Formula  Symmetry  System  Functional  Remark  Result  lab value
hexagonal ordered HfTa1.5Nb0.5N3  No. 187  -  PBEsol  -  cell volume per atom 10.7 A^3/atom  -
trigonal AlNi3  No. 164  -  r2SCAN  -  magnetization M 0.00 μB per atom  AlNi3 (L12, Pm-3m): saturation moment per atom = 0.0575 μB
cubic AlCo  No. 198  -  r2SCAN  doubtful: the gap is so narrow that the bands may be crossed or inverted  calculated Eg^dir 0.053 eV  -
orthorhombic AgNa3S2  No. 72  -0.5% biaxial strain in the (001) plane  PBEsol  -  static relative permittivity 7.0  -
tetragonal ordered Sr0.5Ca0.5RuO3  No. 121  -  PBEsol  doubtful  maximum local spin moment 1.101 μB  -
tetragonal ZnNd2O4  No. 139  -  PBE  -  density 7.375 g/cm³; mean nearest-neighbour distance 2.095 Å; a 3.886 Å; unit-cell edge length c 12.46 Å; mean distance d_avg of the 4 nearest atoms from the Zn site 1.943 Å  -
cubic perovskite MnTlF3  -  +2.25% uniaxial strain along [001]  TPSS  -  magnetization M 0.00 μB per atom  -
orthorhombic AlCuAg  No. 44  -  MACE-MPA-0 (machine-learned potential)  without LO-TO splitting  highest Γ-point phonon frequency 230 cm-1  -
Y2O3  P21/m  +1.5% biaxial strain in the (010) plane, other dimensions held  PBEsol  -  electron effective mass 1.02 m_0  -
tetragonal FeNdLaO4  No. 107  -  SevenNet-0 (machine-learned potential)  without LO-TO splitting  highest Γ-point phonon frequency 465 cm-1  -
tetragonal ordered In0.5Sc0.5N  No. 122  -  r2SCAN  -  electron effective mass 0.46 m_0  -
rhombohedral Si2CGe  No. 160  +1.5% biaxial strain in the (0001) plane  PBE  -  N(E) within ~0.2 eV of EF 0.075 states/eV per atom; strain energy per atom 4.280 meV per atom; average in-plane stress (tensile positive) 3.074 GPa  -
monoclinic Ta2ScLaO8  No. 3  on the lattice of YScTa2O8  r2SCAN  -  mean nearest-neighbour distance 1.958 Å; mean distance d_avg of the 6 nearest atoms from the La site 2.354 Å  -
HgTe  P63/mmc  -  PBEsol  -  average Fermi velocity 3.594 10⁵ m/s; energy per atom referenced to the P3221 structure 105.6 meV per atom  -
orthorhombic AgSeVO5  No. 57  -1.5% biaxial strain in the (100) plane  MACE-MPA-0 (machine-learned potential)  -  strain energy per atom 2.087 meV per atom; average in-plane stress (tensile positive) -0.561 GPa  -
monoclinic HfCdO3  No. 12  -  LDA  -  calculated Eg^dir 2.616 eV  -
WReO6  P4/mmm  started as P4/mmm  PBEsol  -  formation energy -1.92 eV atom⁻¹  -
tetragonal MnCuSb  No. 119  -  WC  -  N(E) within ~0.4 eV of EF 0.357 states/eV per atom; maximum local spin moment 3.926 μB  MnCuSb (cubic half-Heusler, F-43m): ordered moment = 3.9 μB (for Mn)
colquiriite AlCaLiF6  -  -1% biaxial strain in the (0001) plane  PBE  -  electron effective mass 0.59 m_0  -
HfSSe  -  two-dimensional crystal, +2.4% biaxial strain in its plane  PBEsol  doubtful  electron affinity (EA) 4.97 eV  -
hexagonal MoBaS3  No. 194  -  PW91  -  N(E) within ~0.2 eV of EF 0.402 states/eV per atom; spin polarization near the Fermi level 67.53 %; maximum local spin moment 1.149 μB  -
trigonal Sr2PH  No. 156  -  PBEsol  -  a 4.402 Å; unit-cell edge length c 6.843 Å; density 2.996 g/cm³; mean nearest-neighbour distance 2.690 Å  -
In4PAs2Sb  R3m  -  LDA  -  cell volume per atom 28.4 A^3/atom  -
Ba2CoSi2O7  P-421m  spins ferromagnetic  r2SCAN0  -  magnetization M 0.25 μB per atom  -
Sc3InN4  Fmmm  -  SevenNet-l3i5 (machine-learned potential)  -  formation energy -1.37 eV atom⁻¹  -
rhombohedral ordered In0.25Ga0.5Al0.25Sb  No. 160  -3% uniaxial strain along [11-20]  PBEsol  -  calculated band gap Eg 0.00 eV  -
monoclinic GeSi2N4  No. 11  -  PBEsol0  -  calculated Eg^dir 5.961 eV  -
hexagonal V4HfC3  No. 194  at 7.5 GPa  PBEsol  -  N(E) within ~0.4 eV of EF 0.650 states/eV per atom  -
tetragonal Nb2Se5  No. 139  -  PBE  -  N(E) within ~0.2 eV of EF 0.533 states/eV per atom  -
orthorhombic CuInO  No. 67  -  r2SCAN  doubtful: it includes the strain energy of another functional's geometry  formation energy -0.54 eV atom⁻¹  -
cubic ordered GaSb0.75P0.25  No. 215  -  PBEsol  -  cell volume per atom 26.3 A^3/atom  -
orthorhombic ZnCd2Te3  No. 44  -  PBEsol  -  frequency of the lowest Γ-point optical mode (negative values denote imaginary frequencies) 33.61 cm-1  -